Benchmark for Zn(C3H2O2N3)(HCO2) (Pca21)

### Volume
| source | value | notes |
|---|---|---|
| r²SCAN | 11.87 Å³/atom | calculated |
| r2SCAN+rVV10 | 11.29 Å³/atom | calculated |
| expt. | 11.68 Å³/atom | 123 K, diffraction |